compound, symmetry, system, functional, mean atomic volume [Å^3/atom], experiment
Cu₃Al, "I4/mmm, no. 139", -, DFT-LDA, 11.5, -
Y2ScCu3, P4/mmm, -, r²SCAN+SOC, 19.4, -
CaPdAl, "P4/nmm, no. 129", -, HSE, 21.8, -
In₂AlGaSe₄, "I-42m, no. 121", -, HSE, 25.8, -
β-Co₂As₂O₇, -, under 5 GPa, HSE, 11.5, "Co2As2O7 (P-1) at ambient pressure: volume = 11.81 Å³/atom (295 K, diffraction)"
ordered Si₀.₅Ge₀.₅, "P2₁, no. 4", uniaxial [100] strain of -1%, GGA-PBEsol, 18.9, -
GaAl2P3, C222, -, PET-OMAD-S (machine-learned potential), 20.4, -
MnGa₂S₂Se₂, "P1, no. 1", -, GGA-PBEsol, 22.6, -
Mg₄SSeTe₂, "P3m1, no. 156", -, r²SCAN, 28.9, -
SnPbS₄, "P2₁/c, no. 14", -, HSE, 27.1, -
HfNb₂Te₆, "P-31m, no. 162", -, r²SCAN+D3(BJ), 27.8, -
YScSe2, R-3m, -, r²SCAN, 22.1, -
ordered Si₀.₅Ge₀.₅O₂, "P1, no. 1", under 2 GPa, rigid-ion Morse (force field), 12.5, -
NaLi₂Zr₃Rh₃Sn₃, "Imm2, no. 44", under 9 GPa, HSE, 16.0, -
HfGeAs, "P4/nmm, no. 129", -, GGA-PBEsol, 18.0, -
Zr₂SSe₂Te, "Cm, no. 8", uniaxial [010] strain of -1.5%, rev-vdW-DF2, 26.4, -